First-principles data

YCu4Al2 (space group I4/mmm) was studied in r2SCAN meta-GGA, where its lattice constant a equals 6.354 Å, its lattice constant c equals 5.108 Å, its density equals 6.394 g/cm³, its mean distance to the nearest neighbour equals 2.509 Å, its shortest distance from Cu to its first shell of neighbours equals 2.418 Å and its longest distance from Cu to its first shell of neighbours equals 3.073 Å.
CrO (space group P42/mmc) (-0.8% biaxial strain in the (001) plane) was studied in DFT (PBEsol), where its lattice constant a equals 2.802 Å, its lattice constant c equals 5.469 Å, its density equals 5.260 g/cm³, its mean distance to the nearest neighbour equals 1.958 Å, its shortest distance from O to its first shell of neighbours equals 1.958 Å and its longest distance from O to its first shell of neighbours equals 1.958 Å.
Within r2SCAN meta-GGA, Sb2Te3 (space group R-3c) (+1% uniaxial strain along [1-100]) is found to have a lattice constant a of 7.702 Å, a lattice constant c of 21.53 Å, a density of 5.713 g/cm³, a mean distance to the nearest neighbour of 2.946 Å, a longest distance from Sb to its first shell of neighbours of 3.287 Å and a mean transverse strain of -0.295 %. When unstrained Sb2Te3 (rhombohedral, R-3m) is measured, the density is 6.5 g/cm³.
Ba2CuSi2O7 (space group P-421m) (at 6 GPa) was studied in HSE06 hybrid DFT, where its lattice constant a equals 8.196 Å, its lattice constant c equals 5.154 Å, its density equals 4.858 g/cm³, its mean distance to the nearest neighbour equals 1.798 Å, its shortest distance from O to its first shell of neighbours equals 1.591 Å and its longest distance from O to its first shell of neighbours equals 1.658 Å. Experiment gives Ba2CuSi2O7 (P-421m) at ambient pressure a = 8.284, c = 5.313 Å (diffraction).
Zr2TaS5Te (space group Cm) (-0.5% biaxial strain in the (001) plane) was studied in r2SCAN+D3(BJ), where its lattice constant a equals 18.67 Å, its lattice constant b equals 3.570 Å, its lattice constant c equals 6.233 Å, its density equals 5.207 g/cm³, its mean distance to the nearest neighbour equals 2.538 Å and its shortest distance from Te to its first shell of neighbours equals 2.885 Å.
Within r2SCAN+rVV10, TiSnPtTe6 (space group Cm) (-2.4% biaxial strain in the (010) plane) is found to have a lattice constant a of 14.73 Å, a lattice constant b of 4.043 Å, a lattice constant c of 8.873 Å, a density of 7.379 g/cm³, a mean distance to the nearest neighbour of 2.744 Å and a shortest distance from Sn to its first shell of neighbours of 2.868 Å.
Ge2Sb2Se5 (space group P-3m1) (+0.5% uniaxial strain along [1-100]) was studied in rev-vdW-DF2, where its lattice constant a equals 4.022 Å, its lattice constant c equals 32.64 Å, its density equals 5.707 g/cm³, its mean distance to the nearest neighbour equals 2.775 Å, its shortest distance from Ge to its first shell of neighbours equals 2.647 Å and its longest distance from Ge to its first shell of neighbours equals 2.834 Å.
Ru2RhNi2Ga5 (space group R-3m) (+0.5% uniaxial strain along [0001]) was studied in r2SCAN meta-GGA, where its lattice constant a equals 4.171 Å, its lattice constant c equals 25.85 Å, its density equals 9.861 g/cm³, its mean distance to the nearest neighbour equals 2.521 Å, its shortest distance from Ga to its first shell of neighbours equals 2.491 Å and its longest distance from Ga to its first shell of neighbours equals 2.996 Å.
Within r2SCAN meta-GGA, MoAs2 (space group Cmc21) is found to have a lattice constant a of 3.276 Å, a lattice constant b of 11.77 Å, a lattice constant c of 5.322 Å, a density of 7.957 g/cm³, a mean distance to the nearest neighbour of 2.466 Å and a shortest distance from As to its first shell of neighbours of 2.404 Å.
Mo6Co7 (space group R-3m) (at 1.5 GPa) was studied in DFT (PBEsol), where its lattice constant a equals 4.680 Å, its lattice constant c equals 25.09 Å, its density equals 10.35 g/cm³, its mean distance to the nearest neighbour equals 2.442 Å, its shortest distance from Co to its first shell of neighbours equals 2.336 Å and its longest distance from Co to its first shell of neighbours equals 2.823 Å. In experiments on Mo6Co7 (μ hR13, R-3m) at ambient pressure, a = 4.77 Å.
orthorhombic WO3 (space group Pbcn) (+2.4% uniaxial strain along [001]) was studied in HSE06 hybrid DFT, where its lattice constant a equals 7.714 Å, its lattice constant b equals 7.452 Å, its lattice constant c equals 7.737 Å, its density equals 6.924 g/cm³, its mean distance to the nearest neighbour equals 1.783 Å and its shortest distance from W to its first shell of neighbours equals 1.758 Å. In the lab, unstrained WO3 (rhombic, Pbcn) shows a density of 7.16 g/cm³.
Within DFT (PBEsol), Co7Cu (space group Imm2) is found to have a lattice constant a of 2.459 Å, a lattice constant b of 15.95 Å, a lattice constant c of 4.277 Å, a density of 9.424 g/cm³ and a mean distance to the nearest neighbour of 2.427 Å.